Calculated properties

At the DSH level, AcBiRb2S4 (P2/m) (4 GPa) shows a calculated band gap of 3.17 eV.
According to hybrid DFT (HSE06), BPt3Zr (Pm-3m) has a calculated band gap of 0.00 eV.
At the DFT (PBEsol) level, Ni2PdPtSi2 (P3m1) shows a volume of 13.0 Å³ per atom.
At the DFT (r2SCAN) level, Al4NbTa (F-43m) (constrained to the ZrNbAl4 lattice) shows a resistivity at 300 K of 40.8 μΩ cm.
At the DFT (r2SCAN) level, Al6As3GaP4 (R3m) shows a hole mass (harmonic mean over directions) of 0.319 m_e.
At the DFT (PBEsol) level, AsTaY (I4/mmm) shows a density of states within about 0.2 eV of the Fermi level of 0.629 states/eV per atom, a shear modulus (Hill average) of 67.05 GPa, a Young's modulus (Hill average) of 170.9 GPa, an elastic constant C11 of 184.7 GPa, an elastic constant C12 of 135.6 GPa and an elastic constant C13 of 66.85 GPa.
According to HSE12, MgO3Ti (Cmc21) has a calculated smallest direct gap of 4.634 eV. In the lab, MgO3Ti (geikielite, R-3) shows a band gap of 3.7 eV.
At the DFT (r2SCAN) level, CsH4KRb2 (P4/mmm) shows a volume of 27.7 Å³ per atom.
At the hybrid DFT (HSE06) level, NbNiTa (Ima2) shows a bulk modulus of 221 GPa.
At the hybrid DFT (HSE06) level, AlCoMn2 (F-43m) (uniaxial strain ∥ [001]: -0.5%) shows a calculated band gap of 0.00 eV.
According to rev-vdW-DF2, HfN6Ti3Zr2 (C2/m) (remark: doubtful: it includes the strain energy of another functional's geometry) has a formation energy of -1.93 eV per atom.
According to DFT (PBEsol), CN3NbTi3 (P3m1) has a spin polarisation near the Fermi level of 16.68 %, a shear modulus (Hill average) of 140.7 GPa, a Young's modulus (Hill average) of 360.3 GPa, an elastic constant C11 of 508.0 GPa, an elastic constant C12 of 169.4 GPa and an elastic constant C13 of 97.62 GPa.
At the DFT (r2SCAN) level, AlCaS4Tl (Cmcm) shows a formation energy of -1.22 eV per atom.
According to HISS, Pb6SSe5 (C2/m) ((100) plane strained biaxially by -1%) has a volume of 28.3 Å³ per atom.
At the HISS level, Ti4TaPd3 (P4/mmm) shows a density of states within about 0.2 eV of the Fermi level of 0.751 states/eV per atom.
At the DFT (r2SCAN) level, Al2GaInP2Sb2 (Pm) shows a volume of 25.9 Å³ per atom.
At the DFT (LDA) level, AsCdNa (F-43m) shows a volume of 22.0 Å³ per atom. In the lab, AsCdNa (Pnma) shows a volume of 22.71 Å³/atom (diffraction).
According to optB88-vdW, rhombohedral Sb (R-3m) (+1.12% shear strain between [1-100] and [0001]) (remark: without LO-TO splitting) has a highest zone-center phonon frequency of 149 cm⁻¹. In the lab, unstrained Sb (R-3m) shows a highest zone-centre phonon of 155.8 cm⁻¹ (single crystal, 7 K, femtosecond pump-probe reflectivity).
At the optB88-vdW level, Si2TaTi (Amm2) shows a density of states within about 0.2 eV of the Fermi level of 0.605 states/eV per atom and a mean Fermi velocity of 3.865 10⁵ m/s.
According to HISS, CCuV2 (R-3m) has a calculated band gap of 0.00 eV.
At the SOGGA11 level, RuMo5Al2 (P-4m2) shows a density of states within about 0.2 eV of the Fermi level of 0.595 states/eV per atom.
According to PET-OMat-S (machine-learned potential), FeGa2Se4 (I-4) (remark: without LO-TO splitting) has a highest zone-center phonon frequency of 234 cm⁻¹.
At the hybrid DFT (HSE06) level, rock salt BrTl (Fm-3m) shows a calculated band gap of 2.89 eV. When BrTl (CsCl type, Pm-3m) is measured, the band gap is 2.7 eV (approximate).
At the DFT (PBEsol) level, Al3In2N5 (R-3m) shows a volume of 10.0 Å³ per atom.
According to DFT (PBEsol), Au2RhZn3 (P4/mmm) has a volume of 14.6 Å³ per atom.
According to DFT (r2SCAN), As2Ga2In5P5 (R3m) (2 GPa) (remark: without LO-TO splitting) has a highest zone-center phonon frequency of 378 cm⁻¹.
At the r2SCAN-L level, Li4PdY (F-43m) shows a formation energy of -0.09 eV per atom.
According to HSE06+BSE, Cs2I3Rb (P-3m1) (constrained to the Cs2RbBr3 lattice) has a refractive index at 589 nm with excitons of 1.970.
According to r2SCAN+SOC, Ru2Cu2Zn3Cd (Fmmm) (+2% biaxial strain in the (001) plane) has a density of states within about 0.2 eV of the Fermi level of 0.412 states/eV per atom, an energy relative to the unstrained cell of 8.642 meV/atom and a mean in-plane stress, positive in tension of 4.681 GPa.
According to hybrid DFT (HSE06), Ag2AsCuO4 (I-4) has a calculated smallest direct gap of 0.192 eV.
At the DFT (r2SCAN) level, Ga4SiGeS2 (I-4) shows a mean electron effective mass of 0.11 electron masses.
At the DFT (r2SCAN) level, Ba4SSe3 (Cmmm) ((100) plane strained biaxially by +1.2%) shows a longest distance from Ba to its first shell of neighbours of 3.372 Å and a strain normal to the (100) plane of -0.845 %.